Simulation summary

BaCd2P2 (P-3m1) by PBE (remark: without LO-TO splitting) → top optical phonon 244 cm-1; vs expt.: highest zone-centre phonon = 262 cm⁻¹ (powder, Raman)